Calculated properties

According to vdW-DF-C09, orthorhombic-I HfO2 (Pbca) has a calculated smallest direct gap of 3.924 eV. Measurements on HfO2 (monoclinic, P21/c) find a smallest direct gap of 5.61 eV (powder, 300 K, diffuse reflectance). At the HSE06@PBE level, MgZnF4(100) (Cmmm) (slab thickness = 9.7 Å) shows a calculated smallest direct gap of 7.078 eV. At the LDA level, a sheet of Ge2Sc2Se5 (P-3m1) (1 layer) shows a calculated smallest direct gap of 0.990 eV. At the GGA-PBEsol level, In3P2Sb(010) (Imm2) (slab thickness = 13.1 Å) shows a calculated smallest direct gap of 0.356 eV. At the HSE06@PBE level, tetragonal LiBO2(110) (slab thickness = 4.5 Å) shows a calculated smallest direct gap of 6.997 eV. In experiments on bulk LiBO2 (P21/c), the optical gap is 7.56 eV (vacuum-UV transmission cutoff). At the GGA-PBEsol level, a sheet of HfS3 (P21/m) (2 layers) shows a calculated smallest direct gap of 1.006 eV. Measurements on HfS3 (monoclinic ZrSe3-type, P21/m) find a smallest direct gap of 2.3 eV (nanostructure, UV-vis-NIR absorption). At the r²SCAN level, γ-AlH3(100) (slab thickness = 8.1 Å) shows a calculated smallest direct gap of 3.539 eV. Experimentally, bulk AlH3 (R-3c) has an optical gap of 3.72 eV (powder, UV-vis diffuse reflectance absorption edge). At the PBEsol+D3(BJ) level, Al3InAsSb3(11-20) (R3m) (slab thickness = 13.0 Å) shows a calculated smallest direct gap of 0.344 eV. At the PBE0@PBE level, Ga2AlNP2 (Cm) shows a calculated smallest direct gap of 1.865 eV. At the r2SCAN+D3(BJ) level, SrBiO2I(100) (Cmcm) (slab thickness = 8.8 Å) shows a calculated smallest direct gap of 1.365 eV. At the HSE06@PBE level, a sheet of Sb2Ge3O9 (P63/m) (2 layers) shows a calculated smallest direct gap of 5.111 eV. At the GGA-PBE level, ZrNF(110) (F-43m) (slab thickness = 9.1 Å) shows a calculated smallest direct gap of 3.075 eV. According to HSE06@PBE, WMoS4 (Pmmn) has a calculated smallest direct gap of 1.956 eV. In the lab, WMoS4 (alloy, P63/mmc) shows a smallest direct gap of 1.85 eV (photoluminescence). At the HSE level, R8 Si (R-3) shows a calculated smallest direct gap of 1.554 eV. Measurements on Si (phase not stated) find a smallest direct gap of 3.4 eV (4 K). According to PBE0, thortveitite-type Cd2V2O7(110) (slab thickness = 16.6 Å) has a calculated smallest direct gap of 4.969 eV. At the r2SCAN+D3(BJ) level, GeO2(001) (C2/m) (slab thickness = 6.4 Å) shows a calculated smallest direct gap of 2.443 eV. Experimentally, bulk GeO2 (rutile, P42/mnm) has a band gap of 4.6 eV (single crystal, spectroscopic ellipsometry). At the HSE03 level, SrSnN2 (P4/nmm) shows a calculated smallest direct gap of 1.666 eV. According to HSE06@PBE, BN(110) (F-43m) (slab thickness = 3.8 Å) has a calculated smallest direct gap of 2.172 eV. In the lab, BN (hexagonal (layered), P63/mmc) shows a smallest direct gap of 6.42 eV (film, 300 K, photocurrent excitation spectroscopy). At the HSE level, the (001) surface of PtSnS (P213) (12.2 Å film) shows a calculated smallest direct gap of 0.487 eV. According to GLLB-SC, an isolated sheet of GeI2 (R-3m) (number of layers: 1) has a calculated smallest direct gap of 3.790 eV. Experiment gives bulk GeI2 (P-3m1) a band gap of 2.59 eV (optical measurement). At the PBE0@PBE level, cubic CsO4Cl(001) (slab thickness = 4.0 Å) shows a calculated smallest direct gap of 7.858 eV. At the GGA-PBE level, vacancy-ordered double perovskite Rb2TiCl6(111) (Fm-3m) (slab thickness = 5.9 Å) shows a calculated smallest direct gap of 2.310 eV. According to HSEsol, Ga2AlAs3(100) (I-4m2) (slab thickness = 8.1 Å) has a calculated smallest direct gap of 2.035 eV. According to HSEsol, GeSiO4(001) (P2_1/c) (slab thickness = 4.7 Å) has a calculated smallest direct gap of 5.992 eV.